Calculated properties

BaSi6N8 in Imm2 | r2SCAN | average total dielectric constant (electronic + ionic) 10.7 | average polar optical phonon energy ħω_po 63 meV | mean phonon energy 69 meV
ordered Mg0.5Zn0.5O in Pna2_1 | r2SCAN | average total dielectric constant (electronic + ionic) 6.9 | average polar optical phonon energy ħω_po 77 meV | mean phonon energy 45 meV
ordered Ga0.5Al1.5O3 in R-3 | r2SCAN | average total dielectric constant (electronic + ionic) 10.7 | average polar optical phonon energy ħω_po 98 meV | mean phonon energy 59 meV
rock salt CdS | r2SCAN | average total dielectric constant (electronic + ionic) 28.5 | average polar optical phonon energy ħω_po 33 meV | mean phonon energy 18 meV; vs experimental value: CdS (P63mc): static permittivity 9.53 (single crystal, SAW substrate)
VLaO4 in P4/nbm | r2SCAN | average total dielectric constant (electronic + ionic) 16.1 | average polar optical phonon energy ħω_po 60 meV | mean phonon energy 46 meV
TaCaO2N in Pmc2_1 | r2SCAN | average total dielectric constant (electronic + ionic) 64.7 | average polar optical phonon energy ħω_po 77 meV | mean phonon energy 43 meV
6H-SiC in P63mc | r2SCAN | average total dielectric constant (electronic + ionic) 9.9 | average polar optical phonon energy ħω_po 121 meV | mean phonon energy 75 meV; vs experimental value: static permittivity 10 (6H, 300 K)
rock-salt PbSe in Fm-3m | r2SCAN | average total dielectric constant (electronic + ionic) 172 | average polar optical phonon energy ħω_po 18 meV | mean phonon energy 10 meV; vs experimental value: static permittivity 280 (298 K)
AlGaAg2Se4 in I-4 | r2SCAN | average total dielectric constant (electronic + ionic) 9.3 | average polar optical phonon energy ħω_po 28 meV | mean phonon energy 19 meV
Cu2SiS3 in Cmc2_1 | r2SCAN | average total dielectric constant (electronic + ionic) 9.6 | average polar optical phonon energy ħω_po 51 meV | mean phonon energy 30 meV
GaBe2CuTe4 in I-42m | r2SCAN | average total dielectric constant (electronic + ionic) 10.2 | average polar optical phonon energy ħω_po 37 meV | mean phonon energy 25 meV
Al2SiO5 in Pnnm | r2SCAN | average total dielectric constant (electronic + ionic) 6.9 | average polar optical phonon energy ħω_po 96 meV | mean phonon energy 66 meV; vs experimental value: static permittivity 8.28 (andalusite)
CuBSeS in Cc | r2SCAN | average total dielectric constant (electronic + ionic) 9.6 | average polar optical phonon energy ħω_po 56 meV | mean phonon energy 37 meV
cubic RuTe2 | r2SCAN | average total dielectric constant (electronic + ionic) 24.3 | average polar optical phonon energy ħω_po 30 meV | mean phonon energy 20 meV
hexagonal perovskite Ta4Ba5O15 | r2SCAN | average total dielectric constant (electronic + ionic) 36.1 | average polar optical phonon energy ħω_po 62 meV | mean phonon energy 39 meV; vs experimental value: static permittivity 28 (powder, microwave resonator)
ordered Hf0.25Zr0.75O2 in I-42m | r2SCAN | average total dielectric constant (electronic + ionic) 56.7 | average polar optical phonon energy ħω_po 66 meV | mean phonon energy 46 meV
Ga4SiO8 in C2/m | r2SCAN | average total dielectric constant (electronic + ionic) 10.4 | average polar optical phonon energy ħω_po 80 meV | mean phonon energy 54 meV
AgInSnS4 in Imma | r2SCAN | average total dielectric constant (electronic + ionic) 13.0 | average polar optical phonon energy ħω_po 33 meV | mean phonon energy 23 meV
Nb6Mg3O11 in P-3m1 | r2SCAN (remark: By 300 K the gap moves by over half of itself, which is too much for a theory of second order) | average total dielectric constant (electronic + ionic) 12.9 | average polar optical phonon energy ħω_po 76 meV | mean phonon energy 46 meV
powellite (MoCaO4) | r2SCAN | average total dielectric constant (electronic + ionic) 10.9 | average polar optical phonon energy ħω_po 60 meV | mean phonon energy 47 meV; vs experimental value: static permittivity 10.79 (scheelite, tetragonal, ceramic, microwave dielectric measurement)
ordered CdTe0.75Se0.25 in P-43m | r2SCAN | average total dielectric constant (electronic + ionic) 10.5 | average polar optical phonon energy ħω_po 22 meV | mean phonon energy 13 meV
delafossite CuAlO2 in R-3m | r2SCAN | average total dielectric constant (electronic + ionic) 9.0 | average polar optical phonon energy ħω_po 84 meV | mean phonon energy 53 meV; vs experimental value: static permittivity 5.5 (single crystal, along c, polarized infrared reflectance)
ilmenite-type TiZnO3 | r2SCAN | average total dielectric constant (electronic + ionic) 23.5 | average polar optical phonon energy ħω_po 78 meV | mean phonon energy 45 meV; vs experimental value: static permittivity 19 (ceramic, at 10 GHz)
Zn2MgO3 in Cc | r2SCAN | average total dielectric constant (electronic + ionic) 7.4 | average polar optical phonon energy ħω_po 75 meV | mean phonon energy 44 meV